Calculated properties

When ZnPdO3 [R3c] is calculated with HSE06 hybrid DFT, the calculated least direct gap is 1.70 eV.
When Ba2MgUO6 [Fm-3m] is calculated with HSE06 hybrid DFT, the calculated least direct gap is 3.95 eV.
When Ba2MgC6O6N6 [R-3] is calculated with HSE06 hybrid DFT, the calculated least direct gap is 5.75 eV and the density is 3.78 g/cm³.
When CsKSb [R-3m] is calculated with HSE06 hybrid DFT, the calculated least direct gap is 0.85 eV and the calculated band gap with spin-orbit coupling is 0.67 eV.
We ran HSE06 hybrid DFT on CsMgH3 [R-3m] and found that its calculated least direct gap is 4.26 eV.
We ran HSE06 hybrid DFT on MgW6O12 [R-3] and found that its calculated least direct gap is 2.17 eV.
We ran HSE06 hybrid DFT on KNaCl2 [R-3m] and found that its calculated least direct gap is 6.54 eV.
When In3AsSe3 [Cm] is calculated with HSE06 hybrid DFT, the calculated least direct gap is 0.93 eV.
We ran HSE06 hybrid DFT on AcBr3 [R-3c] and found that its calculated least direct gap is 5.79 eV.
We ran HSE06 hybrid DFT on BaAg2(O2)Br2 [I4/mmm] and found that its calculated least direct gap is 2.84 eV.
We ran HSE06 hybrid DFT on BAsO3 [Cc] and found that its calculated least direct gap is 6.37 eV.
When SrCaSn2O6 [Pmmn] is calculated with HSE06 hybrid DFT, the calculated least direct gap is 4.28 eV, the density is 6.04 g/cm³ and the energy above competing phases is 57 meV/atom.
We ran HSE06 hybrid DFT on LiWSbO6 [R3] and found that its calculated least direct gap is 4.45 eV and its calculated band gap with spin-orbit coupling is 4.05 eV.
When Ga2As2HBr [R3m] is calculated with HSE06 hybrid DFT, the calculated least direct gap is 1.85 eV and the calculated band gap with spin-orbit coupling is 1.72 eV.
We ran HSE06+D3 on GaAsHI [P3m1] and found that its calculated least direct gap is 1.21 eV, its calculated band gap with spin-orbit coupling is 0.88 eV, its density is 4.77 g/cm³ and its energy above competing phases is 63 meV/atom.
We ran HSE06 hybrid DFT on Cd3(AsO4)2 [P21/c] and found that its calculated least direct gap is 3.68 eV.
We ran HSE06 hybrid DFT on TlGaO2 [C2] and found that its calculated least direct gap is 3.30 eV.
We ran HSE06+D3 on GeSbSe [Pnna] and found that its calculated least direct gap is 1.75 eV, its density is 5.44 g/cm³ and its energy above competing phases is 59 meV/atom.
When RbCu3Se2 [C2] is calculated with r2SCAN+rVV10, the calculated least direct gap is 0.43 eV.
We ran HSE06 hybrid DFT on RbAuAl2Te4 [I41/acd] and found that its calculated least direct gap is 2.27 eV.
We ran HSE06 hybrid DFT on Na2CuSbSe4 [I-42m] and found that its calculated least direct gap is 1.32 eV, its calculated band gap with spin-orbit coupling is 1.22 eV, its density is 3.98 g/cm³ and its energy above competing phases is 73 meV/atom.
We ran HSE06 hybrid DFT on ZnAs2 [Pna21] and found that its calculated least direct gap is 1.85 eV. Measurements on ZnAs2 (P21/c) find a band gap of 0.98 eV (300 K, exciton line in transmission plus binding energy).
When LaZn2NbN4 [P3121] is calculated with HSE06 hybrid DFT, the calculated least direct gap is 3.28 eV and the calculated band gap with spin-orbit coupling is 2.92 eV.
When YZr3Ni5Sb5 [P1] is calculated with HSE06 hybrid DFT, the calculated least direct gap is 1.21 eV and the calculated band gap with spin-orbit coupling is 0.68 eV.